According to DFT (r2SCAN), the (0001) Ni2Pt2H surface in R-3m, no. 166 (slab: large) has an adsorption energy of F by r2SCAN of 1.02 eV. According to DFT (r2SCAN), Heusler Ni2MnSb in Fm-3m has a density of 8.91 g/cm³, an energy above competing phases of 109 meV/atom, a cohesive energy of 3.96 eV/atom and a states at Fermi level of 0.51 per eV per atom. At the DFT (r2SCAN) level, NiPt2Ag2 in I4/mmm shows a density of 14.61 g/cm³, an energy above competing phases of 13 meV/atom, a cohesive energy of 4.42 eV/atom and a states at Fermi level of 0.47 per eV per atom. According to DFT (PBEsol), Ta6NbVP8 in Pmm2, no. 25 has a shear modulus of 125 GPa and a Young's modulus of 314 GPa. According to DFT (r2SCAN), Ag6GaGe in P-6m2, no. 187 has a net magnetic moment of 0.0 μB per atom. At the DFT (r2SCAN) level, Ru4SnGe2Si in P1, no. 1 shows a shear modulus of 89 GPa and a Young's modulus of 230 GPa. At the hybrid DFT (HSE06) level, Be3GePN5 in C2, no. 5 shows a calculated least direct gap of 4.60 eV and a calculated band gap with spin-orbit coupling of 4.59 eV. According to r²SCAN+U, NiTi(PO4)2 in Pnnm, no. 58 has a formation energy of -2.5 eV per atom. At the DFT (r2SCAN) level, IrCuGa2 in P4/mmm shows a volume of 14 Å³ per atom. At the DFT (r2SCAN) level, Pb2Ti3O8 in R-3m, no. 166 shows a net magnetic moment of 0.0 μB per atom. At the DFT (PBEsol) level, Na2Sn2(SO4)3 in I213, no. 199 shows a density of 3.51 g/cm³ and an energy above competing phases of 13 meV/atom. At the r²SCAN+rVV10 level, GdCuHg6Zn8Se8S8 in Cm, no. 8 shows a volume of 24 Å³ per atom. At the rev-vdW-DF2 level, Co2ZnGa4Ge in P-1 shows a formation energy of -0.2 eV per atom. At the DFT (r2SCAN) level, SrGeO3 in Pm-3m shows a volume of 11 Å³ per atom. Experiment gives SrGeO3 (C2/c) a volume of 15.91 Å³/atom (293 K, diffraction). According to the study of adsorption in HSE06+D4 (starting from r²SCAN+rVV10's structures), the (101) surface of Rh2SnTe in Pmn21 has an adsorption energy of H by HSE06+D4 of -0.48 eV. According to DFT (r2SCAN), La2Rh2Al in C2/c, no. 15 has a bulk modulus of 89 GPa. At the r²SCANh level, Bi3Ge5BPoO18 in P1, no. 1 shows a calculated least direct gap of 4.08 eV, a density of 6.33 g/cm³ and an energy above competing phases of 50 meV/atom. At the DFT (r2SCAN) level, Mn4NiSb2 in I4/mcm shows a largest atomic moment of 3.78 μB, a magnetisation of 1.47 T, a size of the spin polarisation at Fermi level of 99 % and a lead of parallel spins over the best other order of 23 meV per magnetic atom. According to DFT (r2SCAN), neutral V_Sn in MgSnI4 in P21/m, no. 11 has a change of the net moment by a vacancy of 0.00 μB. According to DFT (r2SCAN), Sr4YBiSe4 in I4/m, no. 87 has an energy above competing phases of 60 meV/atom. At the DFT (r2SCAN) level, Ni5InBi2 in I4/mmm, no. 139 shows a shear modulus of 22 GPa and a Young's modulus of 57 GPa. According to r²SCAN with independent particles and HSE06's gap, at long wavelengths, tricalcium tungstate in R3, no. 146 (gap: HSE06, wavelength: 589, thickness: 500) has a long-wave refractive index by independent particles of 1.97 and a long-wave birefringence by independent particles of 0.021. According to the study of adsorption in HSE06 (starting from r²SCAN's structures), the (0001) Be2Ti3N4 surface in R-3m, no. 166 has an adsorption energy of Cl by HSE06 of -1.78 eV. According to DFT (r2SCAN), gamma′-Ni3Ga (elements: metals) has an energy of the cheapest swap of two unlike atoms of 0.88 eV. According to DFT (r2SCAN), barium yttrium oxide in P2/m, no. 10 has a formation energy of -3.4 eV per atom. At the DFT (r2SCAN) level, AuSbTeO6 in C2, no. 5 shows a bulk modulus of 60 GPa. At the r²SCAN+U level, Sr2FeTiO6 in P4/mmm, no. 123 (remark: the crystal is unstable) shows an energy to give off O2 of 0.50 eV per molecule. According to DFT (r2SCAN), Ni7B3 in P63mc, no. 186 (slab: large) (remark: −1.16 eV on another face) has an adsorption energy of O by r2SCAN of -0.85 eV. According to DFT (r2SCAN), the (100) K2BiPaO6 surface in Fm-3m, no. 225 has an ionization potential of 5.0 eV. At the DFT (r2SCAN) level, Ni5Ir2Al5Si3 in R3m, no. 160 (NM calculation) shows a volume of 13 Å³ per atom. At the DFT (r2SCAN) level, ScRh2Ga in Fm-3m shows a formation energy of -1.0 eV per atom. At the DFT (r2SCAN) level, Mg2B3C3 in P63/mcm, no. 193 (face: (0 0 1)) shows a share of the equilibrium shape on {0001} of 46 %.